First-principles data

[r²SCAN] Ta2CO (P3m1): heat of formation = -0.95 eV per atom
[GGA-PBEsol] MgLa₂SnO₆ (R3̄): heat of formation = -2.86 eV per atom
[r2SCAN+D3(BJ)] La2IrNi (R3m): heat of formation = -0.43 eV per atom
[LDA] ilmenite-type CoVO₃ (R3̄) (remark: doubtful: it includes the strain energy of another functional's geometry): heat of formation = -2.01 eV per atom
[MACE-MPA-0 (machine-learned potential)] HfV₅C₃N₃ (P3m1): heat of formation = -0.67 eV per atom
[MACE-MPA-0 (machine-learned potential)] AgMgZn₄ (P6̄): heat of formation = -0.07 eV per atom
[r²SCAN] Zn₆Ta₃VO₁₆ (Cm): heat of formation = -2.28 eV per atom
[RPA@r2SCAN] LiHfPdGa (F4̄3m): heat of formation = -0.62 eV per atom
[PBEsol+D3] Ba2SrIn4O9 (R32): heat of formation = -2.19 eV per atom
[HSE] NaRhF6 (R-3): heat of formation = -1.83 eV per atom
[GGA-PBEsol] Au4Sc (I4/m): heat of formation = -0.59 eV per atom [experiment: formation enthalpy = -286.5 kJ/mol (high-temperature direct synthesis calorimetry)]
[GGA-PBEsol] Rb₂Li₂ZrTe₄ (C222): heat of formation = -0.99 eV per atom